First-principles data

* RbFeSe₂ (#15), P atom occupying a Se lattice site, substitution level 1/16: r2SCAN net spin moment of the cell 1 μB, largest spin moment on one atom 3.429 μB
* ZrTaAlC(101̄0) (#186), 10.9-Å-thick slab: HSE06 (remark: doubtful: it includes the strain energy of another functional's geometry) surface energy 2.86 J/m2
* Ta₆S₁₁Br (#157), dopants close together: r2SCAN+D3(BJ) (remark: doubtful: the cells may differ in a second way, such as a distortion that only some of them made, so their differences needn't come from the stated change) interaction energy of the pair (negative for attraction) 0.101 eV
* Zr₃GaO (#63), neutral Ga vacancy, pure-element reservoirs, 30-atom supercell: PBEsol formation energy 3.06 eV
* RbCuO₂(100) (#63), 12.1-Å-thick slab: HISS ionization potential 5.50 eV
* Ti₂V₂GeSi (#99), Nb atom occupying a vanadium lattice site, substitution level 1/8: HSE06 density of states within about 0.4 eV of the Fermi level 0.412 states/eV per atom
* InSb₃Se₆(010) (#11), 6.1-Å-thick slab: LDA ionization potential 4.78 eV
* Ag₄Cu₃Al (#160): PBEsol (remark: without LO-TO splitting) highest zone-center phonon 293 cm-1
* B₅N₃As₂ (#8), Te atom occupying an As lattice site (site 1 of 2), substitution level 1/6: HSE06 calculated widest gap near the Fermi level 0.353 eV, calculated gap between filled and empty levels 0.000 eV
* As₂O₃, Ge atom occupying an As lattice site (site 2 of 2) in a sheet, substitution level 1/8: r2SCAN (remark: doubtful) ionization potential 6.05 eV
* Sr₂AuIn₃(010) (#8), 9.7-Å-thick slab: PBEsol+D3(BJ) (remark: doubtful: it includes the strain energy of another functional's geometry) surface energy 1.14 J/m2
* MoNi4 (I4/m), (101) surface, 6.0 Å film: r2SCAN mean distance to the nearest neighbour 2.407 Å, distance between the film's outermost nuclei 5.099 Å, shortest distance between two atoms 2.384 Å
* Ti₂PS₂ (#166), 2D sheet, 3L: vdW-DF3-opt2 work function 5.80 eV
* Ti₂VSi₂(100) (#127), 6.4-Å-thick slab: vdW-DF2 (remark: doubtful: it includes the strain energy of another functional's geometry) surface energy 2.13 J/m2
* Mg₂ZnSnSe₄ (#121): HSE06 volume 28.0 Å³/atom
* MgY₅Sc₄ (#123): PET-OMAD-S (machine-learned potential) formation energy 0.03 eV/atom
* VNb2TaC4 (R-3m), B substituting for C (next to 3 Nb and 3 Ta), 1 in 16: r2SCAN lattice constant a 3.127 Å, lattice constant c 30.39 Å, mean distance from the doped site to its 6 nearest neighbours 2.243 Å, change in volume per atom 0.592 %
* monoclinic WP₂, Sn atom occupying a W lattice site, substitution level 1/12: r2SCAN density of states within about 0.4 eV of the Fermi level 0.328 states/eV per atom
* Zr3MnAl3Si2 (P-62m): HSE06 calculated band gap 0.00 eV
* InGaAsSb (P-4m2), Sn substituting for As (next to 4 Ga), 1 in 8: r2SCAN+D3(BJ)-ATM substitution energy 0.98 eV
* VSe₂ (#160), 2D sheet, 3L: HISS calculated band gap 0.80 eV
* Fr₂Na₃I₅(010) (#12), 7.4-Å-thick slab: HSE06 (remark: doubtful: it includes the strain energy of another functional's geometry) surface energy 0.16 J/m2
* Sr₃Pt₄Zn₄ (#71), neutral Zn vacancy (3-fold site), pure-element reservoirs, 33-atom supercell: PET-MAD-S 1.6 (machine-learned potential) formation energy 1.44 eV
* BiFeO₃ (#167): PBEsol (remark: doubtful) volume 11.2 Å³/atom [lab value: BiFeO3 (R3c): volume = 12.47 Å³/atom (295 K, diffraction)]
* CoNi₄Al₅ (#12): PBEsol elastic Debye temperature 545.1 K
* AuBi2As (R3m), Pb substituting for As, 1 in 7: vdW-DF-C09 density of states within about 0.4 eV of the Fermi level 0.449 states/eV per atom
* LaRh₆Se₈ (#148), neutral C at an interstitial site, 30-site supercell: optB88-vdW density of states within about 0.4 eV of the Fermi level 0.444 states/eV per atom
* Mo₂RhNi(100) (#139), 5.6-Å-thick slab: LDA work function 4.74 eV
* BiSb3TeS5 (Pm): PBEsol hole mass (harmonic mean over directions) 0.986 m_e, energy of mixing from BiSb3S6 and BiSb3Te6 in the P21/m structure 25.65 meV/atom
* Pd₂Hf₃Si₄ (#12): r2SCAN volume 16.2 Å³/atom
* Hf₆PdGa₂(101̄0) (#189), 20.2-Å-thick slab: LDA calculated band gap 0.00 eV
* AgIn₁₂Bi₆(101̄1) (#148), 16.2-Å-thick slab: r2SCAN density of states within about 0.2 eV of the Fermi level 0.434 states/eV per atom